{"formula": "hexagonal La2O3", "case": "uniaxial strain ∥ [0001]: -2%", "measured": "La2O3 (C-form, Ia-3): optical gap 5.6 eV (film, onset of strong absorption, UV absorption edge)", "xc": "HSE06@PBE", "theoretical direct band gap [eV]": 5.868}
{"formula": "SnTi2Pb3O9", "sg": "Pm, monoclinic", "xc": "DFT-PBEsol", "remark": "doubtful", "hole effective mass (harmonic mean over directions) [m0]": 0.569}
{"formula": "ordered SrHf0.5Ti0.5O3", "sg": "Pmm2, orthorhombic", "case": "strained +4.5% in shear between [010] and [100]", "xc": "DFT-PBEsol", "total energy per atom referenced to zero strain [meV/atom]": 7.701, "shear stress component [GPa]": 4.249}
{"formula": "V2TiWSe8", "sg": "C2/m, monoclinic", "xc": "DFT-PBE", "volume [Å^3/atom]": 20}
{"formula": "SnPtAg2", "sg": "F-43m, cubic", "xc": "MACE-MPA-0 (machine-learned potential)", "elastic tensor component C11 [GPa]": 103.0, "elastic tensor component C12 [GPa]": 104.0, "elastic tensor component C44 [GPa]": 38.77}
{"formula": "B6N5P", "sg": "Cm, monoclinic", "case": "+2.4% (001) biaxial strain", "xc": "DFT-PBE", "volume [Å^3/atom]": 7}
{"formula": "HAsTe3", "sg": "R-3", "case": "at 0.5 GPa", "xc": "PBE+D3(BJ)", "DOS within ~0.2 eV of E_F [states/eV per atom]": 0.455}
{"formula": "SnMoTe4", "sg": "P3m1, trigonal", "xc": "DFT (LDA)", "DOS within ~0.2 eV of E_F [states/eV per atom]": 0.651}
{"formula": "CuAu-ordered Ga0.5Al0.5N", "sg": "P-4m2, tetragonal", "xc": "SCAN", "theoretical direct band gap [eV]": 3.314}
{"formula": "BaPbSn2O6", "sg": "Pmm2", "xc": "SevenNet-l3i5 (machine-learned potential)", "remark": "without LO-TO splitting", "highest optical phonon frequency at Γ [cm⁻¹]": 633}
{"formula": "VZnLi2O4", "sg": "P-6m2, hexagonal", "xc": "DFT-r2SCAN", "remark": "doubtful", "DOS within ~0.2 eV of E_F [states/eV per atom]": 0.081}
{"formula": "1T-PdTe2", "case": "at p = 3 GPa", "xc": "rVV10", "DOS within ~0.2 eV of E_F [states/eV per atom]": 0.517, "mean Fermi velocity ⟨v_F⟩ [10⁵ m/s]": 6.491}
{"formula": "HfSiTe", "sg": "P4/nmm, tetragonal", "measured": "volume 21.84 Å³/atom (diffraction)", "xc": "PET-MAD-S 1.6 (machine-learned potential)", "volume [Å^3/atom]": 23}
{"formula": "In2Pt3", "sg": "P63/mmc, hexagonal", "case": "uniaxial strain ∥ [0001]: -2.25%", "measured": "unstrained In2Pt3 (hexagonal Pt3Tl2 type, P63/mmc): a = 5.576, c = 13.692 Å (300 K, x-ray powder diffraction)", "xc": "DFT-PBEsol", "length of lattice vector a [Å]": 5.607, "c lattice constant [Å]": 13.42, "density [g cm⁻³]": 14.82, "average nearest-neighbor distance [Å]": 2.725, "shortest center-to-vertex distance in the In coordination polyhedron [Å]": 2.705, "maximum first-shell bond length around indium [Å]": 2.880}
{"formula": "Pt2SnSe6", "sg": "P-3m1, trigonal", "case": "uniaxial strain ∥ [0001]: +3%", "xc": "PBE+D3(BJ)", "mean lateral strain ε_lat [%]": -0.432}
{"formula": "AlCuNiRh", "sg": "P4mm, tetragonal", "xc": "MACE-MPA-0 (machine-learned potential)", "remark": "doubtful: it relaxed to a cell whose proportions differ from the given one's by over 8%", "volume [Å^3/atom]": 13}
{"formula": "TiSi", "sg": "Cmmm", "case": "+4.5% biaxial strain in the (001) plane, other dimensions held", "xc": "PET-OMat-S (machine-learned potential)", "remark": "without LO-TO splitting", "highest optical phonon frequency at Γ [cm⁻¹]": 320}
{"formula": "RuNiGeSi", "sg": "Pmn21", "xc": "DFT-r2SCAN", "volume [Å^3/atom]": 13}
{"formula": "ordered Sn0.6Ge0.2Si0.2", "sg": "R3m, rhombohedral", "case": "-2% (0001) biaxial strain", "xc": "DFT-PBE", "theoretical bandgap energy [eV]": 0.0}
{"formula": "trigonal GeSb4Te7", "xc": "rev-vdW-DF2", "volume [Å^3/atom]": 32}
{"formula": "VS2", "sg": "Imma, orthorhombic", "xc": "DFT-r2SCAN", "magnetic moment [μ_B/atom]": 0.3}
{"formula": "Ca2LaCP", "sg": "P4mm", "case": "-0.75% biaxial strain in the (001) plane", "xc": "DFT-PBEsol", "DOS within ~0.2 eV of E_F [states/eV per atom]": 0.099, "total energy per atom referenced to zero strain [meV/atom]": 0.726, "mean in-plane normal stress in the tension-positive convention [GPa]": -0.588}
{"formula": "ordered Mg0.4Zn0.6O", "sg": "R3m, rhombohedral", "xc": "rigid-ion Morse (force field)", "elastic tensor component C44 [GPa]": 29.94}
{"formula": "cubic CdRbCl3", "xc": "vdW-DF-C09", "lowest zone-centre optic mode frequency (negative when imaginary) [cm⁻¹]": 38.44}